With GGA-PBEsol, we obtain for hexagonal ordered TlAgSe$_{0.5}$Te$_{0.5}$ in P$\bar{6}$m2 a lowest optical phonon at the zone centre (negative if imaginary) of -30.13 cm⁻¹.

Calculations on orthorhombic Al2 In1 Mg3 Y6 in Immm with GGA-PBEsol (remark: without LO-TO splitting) yield a highest zone-center phonon frequency of 253 cm-1.

With r²SCAN, we obtain for BaTiO3 in Amm2 a volume of 13 Å³/atom. Experiment gives it a volume of 12.87 Å³/atom (diffraction).

Calculations on Ti2RuSi2 in C2/m with optB88-vdW (remark: doubtful: the average over energy may be far from the value at the Fermi level itself, and can even change the other way) yield a density of states within about 0.4 eV of the Fermi level of 0.761 states/eV per atom.

With GGA-PBEsol, we obtain for hexagonal K1 Li1 Te1 in P6$_3$/mmc a hole mass (harmonic mean over directions) of 0.542 m_e, a shear modulus (Hill average) of 14.05 GPa, a Young's modulus (Hill average) of 34.03 GPa, an elastic constant C11 of 48.67 GPa and an elastic constant C12 of 12.98 GPa.

Calculations on hexagonal Br1 F2 Rb1 in P6$_3$/mmc (shear strain of +0.75% between the [0001] and [1$\bar{1}$00] directions) with HSE yield a computed smallest direct gap of 4.627 eV.

Calculations on rhombohedral Cd1 P4 S1 Tl4 in R3m with PET-OMAD-S (machine-learned potential) yield a volume of 27 Å³/atom.

Calculations on rhombohedral As1 Ga5 N2 P2 in R3m with LDA yield a density of states within about 0.2 eV of the Fermi level of 0.057 states/eV per atom.

Calculations on ZrMoSe3Te in P3m1 (at 4 GPa) with rVV10 yield a density of states within about 0.2 eV of the Fermi level of 0.553 states/eV per atom.

Calculations on cubic Ag1 Ba1 Bi1 Mg1 in F$\bar{4}$3m with WC yield a volume of 29 Å³/atom.

Calculations on cubic Ni4 Rh1 Ta1 in F$\bar{4}$3m ((001) biaxial strain, ε$_∥$ = +1.5%, ε$_⊥$ = 0) with r²SCAN yield a lowest optical phonon at the zone centre (negative if imaginary) of 110.6 cm⁻¹.

Calculations on hexagonal Ge1 Nb1 Ni1 in P$\bar{6}$2m with r²SCAN yield a volume of 14 Å³/atom.

Calculations on rhombohedral BiCrO$_3$ (bismuth chromite) in R$\bar{3}$c with HSE (remark: not the ground state) yield a computed band gap of 2.5 eV. In the lab, BiCrO3 (monoclinic distorted perovskite, C2/c) shows a band gap of 1.4 eV (powder, soft X-ray emission and absorption).

Calculations on tetragonal Al1 Fe2 Si1 in P4/mmm (ε$_{biax}$ = -3.6% in the (100) plane) with LDA (remark: without LO-TO splitting) yield a highest zone-center phonon frequency of 458 cm-1.

Calculations on rhombohedral Ac1 K1 Se2 in R$\bar{3}$m with GGA-PBEsol yield a volume of 33 Å³/atom.

With PET-MAD-S 1.6 (machine-learned potential), we obtain for tetragonal Au1 Nb1 Ta1 in P4/nmm a formation energy of -0.1 eV/atom.

With r²SCAN, we obtain for In2TaNbO8 in P2 (+1.5% biaxial strain in the (010) plane) a volume of 12 Å³/atom.

Calculations on orthorhombic Mg1 Pb2 S3 in Immm with MACE-MPA-0 (machine-learned potential) (remark: without LO-TO splitting) yield a highest zone-center phonon frequency of 229 cm-1.

With SCAN, we obtain for tetragonal ordered ZnS$_{0.5}$Se$_{0.5}$ in P$\bar{4}$m2 (external pressure of 3 GPa) a volume of 20 Å³/atom.

Calculations on cubic Bi3 Li12 Sb1 in Pm$\bar{3}$m with GGA-PBEsol yield a bulk modulus of 31 GPa.

With PET-MAD-S 1.6+D3(BJ) (machine-learned potential), we obtain for orthorhombic H3 I1 Si1 in Pmn2$_1$ a volume of 21 Å³/atom. Measurements on H3 I1 Si1 (P21/c) find a volume of 19.59 Å³/atom (diffraction).

Calculations on TaAu3 in P-6m2 with GGA-PBEsol yield a volume of 17 Å³/atom.

Calculations on rhombohedral Ca1 Se2 Zn1 in R$\bar{3}$m with HSE yield a computed smallest direct gap of 2.634 eV, a hole mass (harmonic mean over directions) of 0.384 m_e, a shear modulus (Hill average) of 16.73 GPa, a Young's modulus (Hill average) of 46.09 GPa, an elastic constant C11 of 93.39 GPa and an elastic constant C12 of 55.18 GPa.

Calculations on InTe in C2/m with HSE06+D3(BJ) yield a lowest optical phonon at the zone centre (negative if imaginary) of 30.76 cm⁻¹.